DFT results

Task: estimate the WC result for CrPt12 [Im-3] (remark: not the ground state).
Answer: magnetic moment 0.08 μB/atom

Task: estimate the mTASK result for AlGaN2 [R-3m].
Answer: computed band gap 4.15 eV

Q: What does DFT-PBEsol give for CrFe3S6 [R-3]?
A: The magnetic moment is 0.13 μB/atom.

Experiment gives GeO2 (P42/mnm) a volume of 9.23 Å³/atom (diffraction).
Q: What does DFT-r2SCAN give for GeO2 [C2/m]?
A: The volume is 21.6 Å³/atom.

Q: What does mBEEF give for TbPtC2 [Amm2] (-1% uniaxial strain along [100])?
A: The density of states within about 0.2 eV of the Fermi level is 0.786 states/eV per atom, the mean Fermi velocity is 1.345 10⁵ m/s, the spin polarisation near the Fermi level is -77.88 % and the largest spin moment on one atom is 5.616 μB.

Task: estimate the PET-MAD-S 1.6 (machine-learned potential) result for InIrF6 [R-3].
Answer: bulk modulus 45 GPa

Q: What does DFT-PBEsol give for Ti2Mn3Au [P63/mmc]?
A: The lowest optical phonon at the zone centre (negative if imaginary) is 71.07 cm⁻¹.

Task: estimate the LAK result for CoPdSi2 [Pmc21].
Answer: density of states within about 0.2 eV of the Fermi level 0.286 states/eV per atom